## Rb₃Nb₂AsSe₁₁ (Cc, No. 9)
PBE0 results
calculated smallest direct gap: 2.78 eV

## Tl2SeO4 (Pnma)
r2SCANh results
calculated Eg: 4.54 eV

## Heusler Pd₂TiSn (Fm3̄m, No. 225)
optB88-vdW results
average volume per atom: 16.8 A^3/atom

## sperrylite (platinum diarsenide)
AM05 results
calculated smallest direct gap: 0.98 eV

## α-magnesium bismuthide
rVV10 results
c33: 65.9 GPa
c44: 10.5 GPa
c66: 13.2 GPa

## LiCrGe2O6 (P21/c)
vdW-DF2 results
remark: in its own antiferromagnetic order
net magnetization: 0.00 μB per atom

## V₂CAs MAX phase
optB86b-vdW results
formation energy per atom: -0.61 eV/atom

## cesium nitrate (P3₁, No. 144)
SCAN results
average volume per atom: 17.3 A^3/atom
observed: volume 17.70 Å³/atom (diffraction)